First-principles data

formula; space group; system; theory; atomic volume [A^3/atom]; lab value
Ir6Ge2Si; P-6, hexagonal; -; LDA; 14.3; -
In2SeS; P2/m, monoclinic; -; HSE06+D3(BJ); 26.9; -
Sr2Mg2Au2Si3Ge; C2, monoclinic; -; r2SCAN; 20.8; -
La2Ni2O3N; Fmmm, orthorhombic; -; r2SCAN+rVV10; 13.0; -
ilmenite-type magnesium metagermanate; -; -2% [0001] uniaxial strain; PBEsol; 9.7; unstrained MgGeO3 (R-3): volume 9.67 Å³/atom (diffraction)
Zr-Ag-Zn compound ZrAgZn2; F-43m, cubic; -; MS-B86bl; 16.9; -
Cu4As; I4/m; -; r2SCAN; 12.5; -
Ni-Al compound NiAl2; Cmcm, orthorhombic; -; HSE06; 13.2; -